Q: What does r2SCAN meta-GGA give for Na3AuO2 (space group P42/mnm)?
A: The volume is 17.7 Å³/atom.
In the lab, Na3AuO2 (P42/mnm) shows a volume of 17.97 Å³/atom (diffraction).

Q: What does r2SCAN meta-GGA give for PdCa₂H₄ (space group Imm2)?
A: The volume is 13.5 Å³/atom.